DFT results

DFT (PBEsol) run on SnAu5As2 [Immm] finished: density of states within about 0.2 eV of the Fermi level = 0.367 states/eV per atom, shear modulus (Hill average) = 12.46 GPa, Young's modulus (Hill average) = 36.06 GPa, Poisson's ratio (Hill average) = 0.448, longitudinal speed of sound in a polycrystal = 3.131 km/s, transverse speed of sound in a polycrystal = 0.964 km/s
MACE-MPA-0 (machine-learned potential) run on V5S4 [I4/m], -1.2% biaxial strain in the (100) plane finished: energy relative to the unstrained cell = 2.484 meV/atom, mean in-plane stress, positive in tension = -2.430 GPa
MACE-MPA-0 (machine-learned potential) run on Hf3WSc3N8 [R-3m] (remark: without LO-TO splitting) finished: highest zone-center phonon = 571 cm⁻¹
DFT (PBEsol) run on HgMgSeTe [Pmm2] finished: shear modulus (Hill average) = 13.30 GPa, Young's modulus (Hill average) = 36.18 GPa, Poisson's ratio (Hill average) = 0.360, longitudinal speed of sound in a polycrystal = 3.224 km/s, transverse speed of sound in a polycrystal = 1.508 km/s
HSE06 hybrid DFT run on ZnS [P63mc] finished: theoretical smallest direct gap = 3.315 eV; vs observed: ZnS (zincblende, F-43m): band gap = 3.85 eV (19 K, measured value quoted from literature)
LAK run on Pt3S2Se2Te2 [P3m1], +3% uniaxial strain along [11-20] finished: density of states within about 0.2 eV of the Fermi level = 0.235 states/eV per atom
r2SCAN meta-GGA run on NbTeSe [P-3m1] (remark: doubtful: it includes the strain energy of another functional's geometry) finished: formation energy = -0.71 eV per atom
HSE06+D3 run on ordered GaSe0.75S0.25 [P63mc], at 4.5 GPa finished: theoretical band gap = 1.57 eV
HSE06+D3(BJ) run on W3TaSe8 [P-6m2] finished: theoretical band gap = 0.00 eV
TPSSh run on C16H10O4S10 [P-1], at 1 GPa finished: theoretical band gap = 1.24 eV
vdW-DF-cx run on Hg3Ir4Si [I4/mmm] finished: volume = 15.8 Å³ per atom
r2SCAN meta-GGA run on Ba4Zn2N2AsP [Pm] finished: formation energy = -0.94 eV per atom
PBEsol+DMFT run on Al3Co2 [P-3m1], -2% biaxial strain in the (11-20) plane finished: theoretical band gap = 0.00 eV
Stillinger-Weber (force field) run on Zn5Hg3S6Te2 [P3m1], -0.5% uniaxial strain along [0001] finished: volume = 23.8 Å³ per atom
PET-OMat-S (machine-learned potential) run on ordered Mg0.25Cd0.75S [I-42m] finished: volume = 25.3 Å³ per atom
evGW@r2SCAN run on Cd3LiKO4 [Cm], on the lattice of KLiZn3O4 finished: theoretical band gap = 2.50 eV
DFT (PBEsol) run on Al3InP3Sb [Pmm2], -1% uniaxial strain along [001] finished: hole mass (harmonic mean over directions) = 0.255 m_e, energy relative to the unstrained cell = 0.481 meV/atom, uniaxial stress, positive in tension = -0.634 GPa
DFT-LDA run on Nb5Mn4Ni [P4/mmm] finished: density of states within about 0.2 eV of the Fermi level = 0.701 states/eV per atom
r2SCAN meta-GGA run on fergusonite NbLaO4 [C2/c], +0.75% shear strain between [100] and [010] (remark: doubtful) finished: hole mass (harmonic mean over directions) = 1.850 m_e
PET-OMat-S (machine-learned potential) run on Sn2Co2Ca [I4/mmm] finished: elastic constant C44 = 25.66 GPa, Poisson's ratio (Hill average) = 0.329, longitudinal speed of sound in a polycrystal = 4.136 km/s, transverse speed of sound in a polycrystal = 2.087 km/s, elastic Debye temperature = 255.2 K
vdW-DF2 run on Ni2Te [Cmcm], on the lattice of Ni2Se finished: theoretical band gap = 0.00 eV
BEEF-vdW run on GaCu2La [P63/mmc] finished: formation energy = -0.33 eV per atom
PBEsol+DMFT run on Ga4Pd2Sc [R-3m], +1% uniaxial strain along [11-20] finished: largest lasting moment of a d shell in the paramagnet = 0.013 μB, largest instantaneous moment of a d shell = 0.781 μB, mass enhancement of the quasiparticles = 1.008
rVV10 run on Mo2VPb2Se10 [P-3m1] finished: formation energy = -0.20 eV per atom
DFT (PBEsol) run on AgF2H [R-3m] finished: lowest optical phonon at the zone centre (negative if imaginary) = 106.4 cm⁻¹, mean electronic relative permittivity = 2.477, long-wavelength refractive index (mean over directions) = 1.574
DFT-LDA run on ZrSnSSe3, sheet, +2% uniaxial strain in its plane, at right angles to a shortest lattice vector (remark: doubtful) finished: work function = 6.00 eV
r2SCAN meta-GGA run on Fe2NbB4 [Immm] finished: magnetic moment = 0.37 μB per atom
evGW@r2SCAN run on LiBa4Bi3O12 [Im-3m], on the lattice of LiBa4Ta3O12 finished: theoretical band gap = 2.87 eV
r2SCAN meta-GGA run on AlGa4As3Sb2 [Imm2], +0.75% biaxial strain in the (100) plane finished: volume = 25.4 Å³ per atom
r2SCAN meta-GGA run on Pt4Na2SeS5 [Cm] finished: volume = 20.9 Å³ per atom
DFT (PBEsol) run on ZnSrO2 [R-3m], +2% biaxial strain in the (10-10) plane finished: theoretical band gap = 2.22 eV; vs observed: ZnSrO2 (Pnma): band gap = 3.95 eV (nanostructure, optical absorption edge)
SG4 run on NbPt3 [P21/m], at 15 GPa finished: volume = 14.6 Å³ per atom; vs observed: NbPt3 (P21/m) at ambient pressure: volume = 15.35 Å³/atom (diffraction)